DFT results

ordered Hf<sub>0.5</sub>Zr<sub>0.5</sub>C [R-3m, No. 166] (+3% (0001) biaxial strain) was studied in DFT-r2SCAN, where its near-Fermi-level density of states (DOS, window half-width ≈ 0.2 eV) equals 0.132 states/eV per atom.

Within DFT-PBE, MgZn<sub>2</sub>O<sub>3</sub> [P3m1, No. 156] (-4.5% (10-10) biaxial strain, out-of-plane dimension fixed) is found to have an effective mass of electrons of 0.25 m₀.

SiMoN<sub>2</sub>Br<sub>4</sub> [Amm2, No. 38] was studied in DFT (LDA), where its theoretical band-gap energy equals 1.38 eV.

ordered W<sub>0.25</sub>Mo<sub>0.75</sub>S<sub>2</sub> [Imm2, No. 44] was studied in r²SCAN+D3(BJ), where its longest Mo bond length in the first coordination shell equals 2.408 Å.

Within DFT-PBEsol, Al2PAs [P3m1] (-3% uniaxial strain along [0001]) (remark: without LO-TO splitting) is found to have a highest phonon wavenumber at q = 0 (without LO–TO splitting) of 429 cm⁻¹.

Within LDA+SOC, rock-salt NbC is found to have a theoretical band-gap energy of 0.00 eV. As measured, it has a band gap of 0 eV (NaCl type, a metal, no gap).

MoN [P6<sub>3</sub>/mmc, No. 194] was studied in MACE-MPA-0 (machine-learned potential), where its atomic volume equals 9.9 Å³ per atom. In the lab, MoN (P63mc) shows a volume of 10.01 Å³/atom (diffraction).

wurtzite CuCl [P6<sub>3</sub>mc, No. 186] was studied in DFT-PBE, where its atomic volume equals 20.1 Å³ per atom. As measured, CuCl (P63mc) has a volume of 21.25 Å³/atom (diffraction).

NbTi<sub>3</sub>Si<sub>4</sub> [Pmmm, No. 47] was studied in DFT-PBEsol, where its near-Fermi-level density of states (DOS, window half-width ≈ 0.2 eV) equals 0.586 states/eV per atom.

tetragonal PbTiO<sub>3</sub> was studied in PBE0, where its theoretical band-gap energy equals 3.93 eV.

Within MACE-MPA-0 (machine-learned potential), Sr2Ir2O5 [P4/mmm] is found to have a heat of formation of -1.60 eV atom⁻¹.

Hf<sub>5</sub>CrN<sub>6</sub> [P4/mmm, No. 123] was studied in DFT-PBE (remark: doubtful: it includes the strain energy of another functional's geometry), where its heat of formation equals -1.62 eV atom⁻¹.

face-centered cubic Ir was studied in WC, where its near-Fermi-level density of states (DOS, window half-width ≈ 0.2 eV) equals 0.903 states/eV per atom, its Fermi-surface average of v<sub>F</sub> equals 8.002 10⁵ m/s, its Voigt–Reuss–Hill shear modulus equals 237.6 GPa, its Hill-averaged Young's modulus equals 589.7 GPa, its elastic tensor component C<sub>11</sub> equals 630.1 GPa and its elastic tensor component C<sub>12</sub> equals 254.5 GPa. Experiment gives it a shear modulus of 209.86 GPa, a Young's modulus of 517 GPa (polycrystal, annealed), a C11 of 580 GPa (single crystal, 300 K) and a C12 of 242 GPa (fcc, 298 K).

Within DFT-PBEsol, ordered AlP<sub>0.25</sub>As<sub>0.75</sub> [Amm2, No. 38] ([001]–[010] shear strain: +3.6%) is found to have an average nearest-neighbour interatomic distance of 2.412 Å, a shortest Al nearest-neighbour distance of 2.375 Å and a longest Al bond length in the first coordination shell of 2.482 Å.

Within MS2, inverse perovskite LiBaF<sub>3</sub> ([110]–[001] shear strain: +1.5%) is found to have a theoretical band-gap energy of 6.96 eV. Experiment gives unstrained LiBaF3 (Pm-3m) an optical gap of 10.08 eV (single crystal, VUV absorption edge).

W<sub>2</sub>CrO<sub>9</sub> [Cmmm, No. 65] was studied in MACE-MPA-0 (machine-learned potential), where its Voigt–Reuss–Hill shear modulus equals 68.95 GPa and its Hill-averaged Young's modulus equals 176.8 GPa.